Computed values

HSE06@PBE gives monoclinic AuCl4K in P21/c (+2.4% [010] uniaxial strain, lateral dimensions fixed) a computed band gap of 2.80 eV. SOGGA11 predicts that Sc4Pd3 in R-3m has a volume of 20.6 Å³/atom. r2SCAN predicts that Pt4Mn3Fe in I4/mmm (remark: not the ground state) has a volume of 14.8 Å³/atom. PET-OMAD-S (machine-learned potential) predicts that orthorhombic CGe2Si5 in Pmm2 has a volume of 17.7 Å³/atom. EAM (force field) gives W5Ta in P4/mmm (+1% biaxial strain in the (001) plane) a volume of 16.3 Å³/atom. HSE06 predicts that rock-salt HgSe in Fm-3m (started as rocksalt) has a computed band gap of 0.00 eV. In experiments on HgSe (F-43m), the band gap is 0.0 eV (zero-gap material). r2SCAN gives tetragonal Ba4Bi2S in I4/mmm a computed band gap of 0.91 eV. HSE06 predicts that rhombohedral Ge4Pd2Pt in R-3m has a volume of 17.4 Å³/atom. HSE06 predicts that hexagonal Sb2SiZr6 in P-62m has a density of states within about 0.2 eV of the Fermi level of 0.271 states/eV per atom. PET-OMat-S (machine-learned potential) gives CoFe6Ni7 in P4/mmm a shear modulus (Hill average) of 85.87 GPa, a Young's modulus (Hill average) of 221.1 GPa, an elastic constant C11 of 333.4 GPa, an elastic constant C12 of 32.03 GPa, an elastic constant C13 of 139.6 GPa and an elastic constant C33 of 281.0 GPa. r2SCAN predicts that monoclinic RhTi5 in C2/m has a volume of 16.2 Å³/atom. r2SCAN+D4 gives trigonal Ag2CeN2 in P-3m1 a density of states within about 0.2 eV of the Fermi level of 0.108 states/eV per atom. PET-OMat-S (machine-learned potential) predicts that trigonal FeMn2Pd9 in P-3m1 has a shear modulus (Hill average) of 57.55 GPa, a Young's modulus (Hill average) of 153.0 GPa, an elastic constant C11 of 246.7 GPa, an elastic constant C12 of 109.8 GPa, an elastic constant C13 of 91.26 GPa and an elastic constant C33 of 265.5 GPa. PBEsol predicts that tetragonal Mn3Nb5 in P4/mmm has a density of states within about 0.2 eV of the Fermi level of 0.539 states/eV per atom. r2SCAN gives monoclinic Mo2S3 in P21/m (under biaxial strain of +2.25% in the (001) plane) a computed band gap of 0.00 eV. r2SCAN gives trigonal BeCdHgSe3 in P3m1 a formation energy of -0.53 eV/atom. HSE06 predicts that orthorhombic AgIrLa in Imma has a formation energy of -0.39 eV/atom. PBEsol predicts that SrMg2Ag2 in I4/mmm has a density of states within about 0.2 eV of the Fermi level of 0.544 states/eV per atom. evGW0@r2SCAN gives monoclinic Hf2O8TiZr in C2/m (under biaxial strain of +1% in the (001) plane) a computed smallest direct gap of 4.741 eV. LAK predicts that post-perovskite MgGeO3 in Cmcm (-1% biaxial strain in the (001) plane) has a hole mass (harmonic mean over directions) of 1.631 m_e, an energy relative to the unstrained cell of 2.916 meV/atom and a mean in-plane stress, positive in tension of -4.611 GPa. mBEEF gives monoclinic CrPdSe4 in P2/m (collinear AFM, moments changing sign from one (001) plane to the next) a net magnetic moment of 0.00 μB/atom. HLE16 gives trigonal Pt3Si3Ti2Zr in P3m1 (under biaxial strain of -2% in the (0001) plane) a hole mass (harmonic mean over directions) of 0.730 m_e. r2SCAN+D3(BJ) gives monoclinic Bi4Sb2Te9 in Cm a formation energy of -0.22 eV/atom. HSE06 gives Hf4Ru5Zn in P4/mmm (at 10 GPa) a density of states within about 0.2 eV of the Fermi level of 0.253 states/eV per atom. N12-SX predicts that orthorhombic NaO3Ta in Cmmm has a computed band gap of 4.02 eV. In experiments on NaO3Ta (perovskite, Pnma), the band gap is 4.0 eV (powder, diffuse reflectance). HSE06@PBE predicts that hexagonal SZn in P63/mmc has a computed smallest direct gap of 2.812 eV. Measurements on SZn (sphalerite, F-43m) find a band gap of 3.6 eV (at Γ). r2SCAN gives cubic Si in Pm-3m (under biaxial strain of +2.25% in the (001) plane) (remark: doubtful: the k-mesh, or the interpolation on it, may be too coarse) an energy relative to the unstrained cell of 13.48 meV/atom and a mean in-plane stress, positive in tension of 5.350 GPa. MACE-MPA-0+D3(BJ) (machine-learned potential) gives Sb2In2Se3Te3 in R3m a volume of 28.2 Å³/atom. PET-OMat-S (machine-learned potential) gives orthorhombic CoNiSc6 in Pmmm a formation energy of -0.17 eV/atom. HSE06@PBE predicts that a two-dimensional (2D) nanosheet of O2Pt (fixed SnO2 cell) has a computed band gap of 2.89 eV. HSE06 predicts that monoclinic Br6HfHg3Se2 in P21/c has a volume of 32.1 Å³/atom. PET-OMAD-S (machine-learned potential) gives Sc4SiGe3 in Cm (Imm2 order) an energy relative to the Cm order of -0.380 meV/atom.